Within r²SCAN, EuAu2Al2 (space group No. 129) is found to have a formation energy from the elements of -0.7 eV per atom.

Within r²SCAN, BaRh3Pb3 (space group No. 166) is found to have a magnetic moment of 0.0 μB/atom.

Within r²SCAN, ScHCl2 (space group No. 194) is found to have a mass density of 2.75 g/cc, a signed distance to the hull of all other phases (positive above) of 5 meV atom⁻¹ and a cohesive energy per atom of 4.08 eV per atom.

Measurements on MnO(OH) (Pnma) find a volume of 8.72 Å³/atom (diffraction). Within r2SCAN+U+rVV10, manganese(III) oxide hydroxide (MnO(OH)) (space group No. 62) is found to have an atomic volume of 9 A^3/atom.

Rb2Li2SnO4 (space group C2/m) was studied in HSE, where its formation energy from the elements equals -1.7 eV per atom.

In the lab, LiCoF4 (P21/c) shows a volume of 10.65 Å³/atom (diffraction). LiCoF4 (space group No. 109) was studied in r²SCAN, where its atomic volume equals 10 A^3/atom.

Within r²SCAN, Li7AlO2(PO4)2 (space group P21) is found to have a formation energy from the elements of -2.6 eV per atom.

Experimentally, CsScCl3 (P63/mmc) has a volume of 28.28 Å³/atom (diffraction). Within r2SCAN+rVV10, CsScCl3 (space group No. 194) is found to have an atomic volume of 28 A^3/atom.